1. antifluorite Li2S (Fm-3m), -1% biaxial strain in the (001) plane: DFT (PBEsol) average volume per atom 14.8 Å^3/atom [observed: unstrained Li2S (Fm-3m): volume = 15.62 Å³/atom (diffraction)]
2. rhombohedral In₇Sb₅As₂ (R3m): LAK (remark: doubtful: it includes the strain energy of another functional's geometry) formation energy per atom -0.32 eV/atom
3. tetragonal ZnMg₂O₃ (I4/mmm), biaxially strained by +1.5% in the (001) plane: hybrid DFT (HSE06) calculated VBM–CBM gap 4.24 eV
4. L12 ScPt3 (Pm-3m): r2SCAN+rVV10 C44 128.9 GPa, polycrystalline Poisson's ratio ν (Hill average) 0.300, longitudinal wave velocity of the polycrystalline aggregate 4.693 km/s, transverse wave speed cT in a polycrystalline solid 2.510 km/s, θD from the mean sound velocity 333.6 K
5. Pt2Mo-type Ni₂Mo, under biaxial strain of +2% in the (001) plane, other dimensions fixed: DFT (PBEsol) electronic density of states near the Fermi level (within about 0.2 eV) 0.738 states/eV per atom, average vF 3.815 10⁵ m/s, ΔE vs. the undeformed cell 16.37 meV/atom, half-trace of the in-plane stress tensor (compression negative) 10.84 GPa
6. monoclinic TaPb₂LaO₆ (C2/m): HSE06@PBE calculated VBM–CBM gap 2.97 eV
7. orthorhombic Al₆P₅As (C222): GFN1-xTB (tight binding) bulk modulus K 70 GPa
8. Pt2Ru2GeSi (R3m): DFT (PBE) (remark: doubtful: it includes the strain energy of another functional's geometry) formation energy per atom -0.26 eV/atom
9. ceria (cerium dioxide) (Fm3̄m): DFT (PBEsol) ε(0) 28.3 [observed: static permittivity = 26 (cubic)]
10. AlN (F-43m): DFT (PBEsol) formation energy per atom -1.50 eV/atom [observed: AlN (wurtzite, P63mc): formation enthalpy = -318.4 kJ/mol (300 K)]
11. monoclinic Hg₂Pb₂SeTe₃ (Pm): DFT-LDA formation energy per atom -0.22 eV/atom
12. MnTi2SnO6 (R3), +1% biaxial strain in the (0001) plane: CHGNet 0.3.0 (machine-learned potential) average volume per atom 12.0 Å^3/atom
13. hexagonal MoSSe (P6̄m2): DFT-LDA me* 0.63 m_e
14. cubic HgTm (Pm3̄m): DFT (PBEsol) electronic density of states near the Fermi level (within about 0.2 eV) 4.182 states/eV per atom, average vF 0.908 10⁵ m/s, spin polarisation near the Fermi level -87.05 %, largest on-site spin moment 1.280 μ_B
15. cubic perovskite lead metastannate, relaxed from Pm-3m: hybrid DFT (HSE06) calculated minimum direct band gap 3.235 eV [observed: PbSnO3 (Fd-3m): band gap = 2.8 eV (powder, UV-vis diffuse reflectance)]
16. monoclinic Ti₂WMoO₈ (Cm): PET-MAD-S 1.6 (machine-learned potential) (remark: without LO-TO splitting) maximum zone-center phonon frequency (no LO-TO splitting) 831 1/cm